DFT results

1. Ag₂Cu₂OS (space group Cmm2): SevenNet-l3i5 (machine-learned potential) (remark: doubtful: it relaxed to a cell whose proportions differ from the given one's by over 8%) lowest optical phonon at the zone centre (negative if imaginary) 36.83 cm⁻¹
2. GeSi3O8 (space group P321), P321 order with 50% unlike pairs: MACE-MPA-0 (machine-learned potential) formation energy -2.67 eV/atom
3. HgSnZn₂ (space group F4̄3m): PET-OMat-S (machine-learned potential) elastic constant C11 29.80 GPa, elastic constant C12 44.87 GPa, elastic constant C44 -36.65 GPa
4. AlCSiTa (space group R3m): PBE density of states within about 0.2 eV of the Fermi level 0.269 states/eV per atom, mean Fermi velocity 6.362 10⁵ m/s
5. Co₃Ni₄Si₄ (space group P3m1): MACE-MPA-0 (machine-learned potential) lowest optical phonon at the zone centre (negative if imaginary) 72.97 cm⁻¹
6. ordered Cd₀.₈Zn₀.₂Te (space group Imm2), (001) plane strained biaxially by -2%: r2SCAN lattice constant a 4.473 Å, lattice constant b 22.43 Å, lattice constant c 6.638 Å, density 5.749 g/cm³, mean distance to the nearest neighbour 2.751 Å, shortest distance from Te to its first shell of neighbours 2.644 Å
7. AlGaP2 (space group P3m1): r2SCAN+rVV10 shear modulus (Hill average) 52.77 GPa, Young's modulus (Hill average) 132.6 GPa, elastic constant C11 168.5 GPa, elastic constant C12 59.74 GPa, elastic constant C13 41.24 GPa
8. CaMgZn4As4 (space group P2/m), +1.5% shear strain between [100] and [010]: PBE energy relative to the unstrained cell 0.277 meV/atom, shear stress 0.283 GPa
9. Zr4In2BO (space group P-3m1), at 8 GPa: RPBE density of states at the Fermi level 0.551 states/eV per atom
10. PdSi₄Ta₃ (space group Pm): vdW-DF-cx (remark: doubtful: it includes the strain energy of another functional's geometry) formation energy -0.31 eV/atom
11. γ-N₅P₃ (space group Imm2), pressurized to 6 GPa: PBEsol volume 8.9 Å³/atom [experiment: N5P3 (Imm2) at ambient pressure: volume = 9.25 Å³/atom (diffraction)]
12. SeTeV (space group P3̄m1), using the MoSeTe cell parameters: optB88-vdW calculated band gap 0.00 eV